Simulation summary

* C8H32B6CrO2 [P21/c]: DD-PBE0 (remark: not the ground state; doubtful: the run may have ended in a false, metastable or unconverged electronic or spin state) calculated band gap 5.35 eV
* FeZn13 [C2/m], +2.4% biaxial strain in the (001) plane, other dimensions held: r2SCAN avg. NN distance r_NN 2.560 Å, smallest first-neighbour distance of zinc 2.501 Å, largest Zn–ligand distance in the first coordination shell 3.146 Å
* MnCo3Pt2Ni2 [P-4m2], at 16 GPa: LDA net magnetization 1.12 μB per atom
* orthorhombic Sb2S3: MACE-MPA-0+D3(BJ) (machine-learned potential) atomic volume 24.0 A^3/atom; vs expt.: volume = 24.37 Å³/atom (diffraction)
* AlNbO4 [P21212]: PBEsol hole effective mass m_h* harmonically averaged over directions 1.514 m₀, shear modulus (VRH average) 104.3 GPa, VRH Young's modulus 268.8 GPa, Poisson's ratio (Voigt–Reuss–Hill average) 0.289, longitudinal sound velocity v_l (polycrystalline) 8.366 km/s
* Mn2FeSn [P4/mmm], on the lattice of Mn2FeGe: LDA calculated band gap 0.00 eV
* orthorhombic ZnSnN2 [Pna21]: r2SCAN average electron effective mass 0.07 m₀
* MoPt4 [R-3m]: PBEsol (remark: without LO-TO splitting) highest Γ-point phonon frequency 242 cm⁻¹
* CO2 [Pbcn], at 1.5 GPa: r2SCAN (remark: doubtful) hole effective mass m_h* harmonically averaged over directions 2.841 m₀
* ordered Cs0.5Rb0.5Br0.5I0.5 [P4/mmm]: PBEsol lowest ω_opt(Γ) (< 0 if imaginary) 24.44 cm⁻¹, ⟨ε_∞⟩ 2.738, isotropically averaged refractive index n(λ → ∞) 1.655, birefringence (n_e − n_o) -0.008
* 1T-Nb2CS2, at 1 GPa: LDA mean density of states in a window of roughly ±0.2 eV centred on E_F 0.261 states/eV per atom
* ZrSnSi2O8 [I-4], +1.5% biaxial strain in the (001) plane: mBJ calculated smallest valence-to-conduction band gap at the same k-point 4.160 eV
* AuLi2 [Pnma]: SCAN calculated band gap 0.00 eV
* n = 2 Ruddlesden–Popper Ba3Hf2S7: HSE06 formation energy -2.08 eV atom⁻¹
* ZrRuSi [Pnma]: r2SCAN atomic volume 16.1 A^3/atom; vs expt.: ZrRuSi (P-62m): volume = 15.78 Å³/atom (diffraction)
* V2O5 [Pnma]: HSE06 calculated band gap 3.54 eV; vs expt.: V2O5 (Pmmn): band gap = 2.3 eV